DFT results

compound; space group; case; method; result; lab value
ordered ZnS0.5Se0.5; P-4m2; Al on the Zn site (Al_Zn), 6.25% Al doping, +0.5% biaxial strain in the (001) plane; PBE; "length of lattice vector a 3.974 Å; unit-cell edge length c 5.621 Å; doped-site bond distance d_avg, averaged over the 4 nearest neighbours 2.380 Å; per-atom volume change ΔV/V_0 1.165 %"; -
L12 Pd3Sn; Pm-3m; -; PBE; "length of lattice vector a 4.039 Å; mass density 11.04 g/cm³; average nearest-neighbor distance ⟨d_NN⟩ 2.856 Å; separation of the closest pair of atoms 2.856 Å"; a = 3.97 Å (cubic (fcc))
GePb; F-43m; -; PBE; length of lattice vector a 6.444 Å; -
orthorhombic SiS2; Ibam; -; PBE+D3(BJ); "length of lattice vector a 5.394 Å; unit-cell parameter b 9.551 Å; unit-cell edge length c 5.520 Å"; a = 5.564 Å (structure determination, on the paper's own axes)